Computed values

compound	symmetry	case	functional	remark	result	experiment
InGa<sub>4</sub>AlP<sub>6</sub>	Pmm2	Sn<sub>Ga</sub> (site 2 of 4), 1/8 substitution	HSE	-	calculated widest gap near the Fermi level 1.856 eV; calculated gap between filled and empty levels 0.000 eV	-
ZnPSeS<sub>2</sub>	-	neutral Se<sub>S</sub> in a sheet, supercell of 30 atoms	HSE	-	calculated widest gap near the Fermi level 2.923 eV; calculated gap between filled and empty levels 2.923 eV	-
Ga<sub>2</sub>Te<sub>5</sub>	I4/m	Pb<sub>Te</sub> (4-fold site), 1/20 substitution	DD-r²SCANH	-	calculated widest gap near the Fermi level 1.497 eV; calculated gap between filled and empty levels 1.497 eV	Ga2Te5 (I4/m): smallest direct gap 1.36 eV (film, optical absorption corrected for scattering)
Cd2GeSe4	I-4	neutral O interstitial, 35-atom cell	HSE	-	calculated widest gap near the Fermi level 1.936 eV; calculated gap between filled and empty levels 1.936 eV	-
CaAl<sub>2</sub>O<sub>4</sub>	P2<sub>1</sub>/m	C<sub>O</sub> (site 3 of 4), 6.25% C doping	r²SCAN	doubtful	calculated widest gap near the Fermi level 2.192 eV	-
tausonite (SrTiO<sub>3</sub>)	-	neutral Ti<sub>Sr</sub>, supercell of 40 atoms	sX-LDA	doubtful: the cell's symmetry or starting geometry may have kept it from a lower structure	calculated widest gap near the Fermi level 1.985 eV; calculated gap between filled and empty levels 1.985 eV; net spin moment of the cell 2 μB; largest spin moment on one atom 1.762 μB	undoped SrTiO3 (Pm-3m): band gap 3.2 eV (bulk)
KSnFI<sub>2</sub>	P2<sub>1</sub>/m	-	ωB97X	-	calculated widest gap near the Fermi level 7.809 eV; calculated gap between filled and empty levels 7.809 eV	-
orthorhombic AgAlO<sub>2</sub>	-	Co<sub>Ag</sub>, 1/8 substitution	r²SCAN	doubtful: the moment doesn't fit the electron count, so bands are partly filled on this k-mesh	calculated widest gap near the Fermi level 0.892 eV; calculated gap between filled and empty levels 0.000 eV	AgAlO2 (Pna21): optical gap 2.8 eV (give or take 0.1, at an unstated temperature, by diffuse reflectance, on a powder)
Mg<sub>7</sub>ReP<sub>4</sub>N<sub>12</sub>	P1	pair in the close arrangement	HSE	-	calculated widest gap near the Fermi level 1.353 eV; calculated gap between filled and empty levels 1.353 eV; interaction energy of the pair (negative for attraction) -1.379 eV	-
Y<sub>2</sub>Sc<sub>3</sub>In<sub>2</sub>N<sub>7</sub>	R3m	Lu<sub>Sc</sub> (site 3 of 3), 1/9 substitution	TPSSh	-	calculated widest gap near the Fermi level 1.361 eV; calculated gap between filled and empty levels 1.361 eV	-
AgCuFe2O4	P-6m2	Mn substituting for Ag, 1 in 4	HSE	-	calculated widest gap near the Fermi level 0.889 eV; calculated gap between filled and empty levels 0.284 eV; net spin moment of the cell 44 μB; largest spin moment on one atom 4.242 μB	-
alpha-BaZrP2O8	C2/m	neutral O vacancy (site 1 of 3), 36-atom cell	DD-r²SCANH	-	calculated widest gap near the Fermi level 6.461 eV; calculated gap between filled and empty levels 6.461 eV	-
cubic antiperovskite Ca<sub>3</sub>GeO	Pm-3m	-	HSE	-	calculated widest gap near the Fermi level 0.500 eV; calculated gap between filled and empty levels 0.500 eV	Ca3GeO (Imma): optical gap 0.8 eV (from a Tauc plot for a direct gap, at room temperature, by diffuse reflectance, on a pressed powder)
AuO	I41/a	N substituting for O, 1 in 16	r²SCAN	-	calculated widest gap near the Fermi level 0.462 eV; calculated gap between filled and empty levels 0.462 eV	-
Mg<sub>2</sub>InCr<sub>3</sub>S<sub>8</sub>	R-3m	Cl<sub>S</sub> (next to 3 Cr and 1 Mg), 1/16 substitution	DFT-LDA	not the ground state	calculated widest gap near the Fermi level 0.432 eV; calculated gap between filled and empty levels 0.000 eV	-
thortveitite-type Sc<sub>2</sub>Ge<sub>2</sub>O<sub>7</sub>	-	Se<sub>Ge</sub>, 1/8 substitution	r²SCANh	-	calculated widest gap near the Fermi level 4.801 eV; calculated gap between filled and empty levels 4.801 eV	-
NaY<sub>2</sub>AgSe<sub>4</sub>	P2/m	neutral V<sub>Y</sub> (site 1 of 2), supercell of 32 atoms	r²SCAN	-	calculated widest gap near the Fermi level 1.672 eV; calculated gap between filled and empty levels 0.000 eV	-
In<sub>4</sub>Al<sub>4</sub>As<sub>5</sub>Sb<sub>3</sub>	Cm	-	HSE	-	calculated widest gap near the Fermi level 0.728 eV; calculated gap between filled and empty levels 0.728 eV	-
Cd<sub>3</sub>ZnS<sub>4</sub>	P3m1	neutral V<sub>Cd</sub> (site 1 of 6), supercell of 48 atoms	OFR2	doubtful: the moment doesn't fit the electron count, so bands are partly filled on this k-mesh	calculated widest gap near the Fermi level 1.116 eV; calculated gap between filled and empty levels 0.000 eV	-
ZnSnSb2	I-42d	-	HSE	-	calculated widest gap near the Fermi level 0.447 eV; calculated gap between filled and empty levels 0.447 eV	band gap 0.4 eV (chalcopyrite)
scheelite-type ScVO<sub>4</sub>	I4<sub>1</sub>/a	Se<sub>V</sub>, 1/8 substitution	r²SCAN	-	calculated widest gap near the Fermi level 2.429 eV; calculated gap between filled and empty levels 0.045 eV	undoped ScVO4 (I41/amd): optical gap 3.49 eV (77 K, lowest band of the luminescence excitation spectrum)
ilmenite NiTiO<sub>3</sub>	R-3	Mo<sub>Ti</sub>, 7.14% Mo doping	GGA-PBEsol	not the ground state	calculated widest gap near the Fermi level 0.492 eV; calculated gap between filled and empty levels 0.151 eV	-
In<sub>3</sub>PAs<sub>2</sub>	Pm	Ge<sub>P</sub> (site 1 of 2), 1/4 substitution	HSE	-	calculated widest gap near the Fermi level 0.212 eV; calculated gap between filled and empty levels 0.000 eV	undoped In3PAs2 (alloy, F-43m): band gap 0.7 eV (0 K, transmission edge and photoluminescence)
karrooite (MgTi2O5)	Cmcm	Pb substituting for Ti, 1 in 12	M08-HX	-	calculated widest gap near the Fermi level 7.579 eV; calculated gap between filled and empty levels 7.579 eV	undoped MgTi2O5 (Cmcm): band gap 3.6 eV (298 K)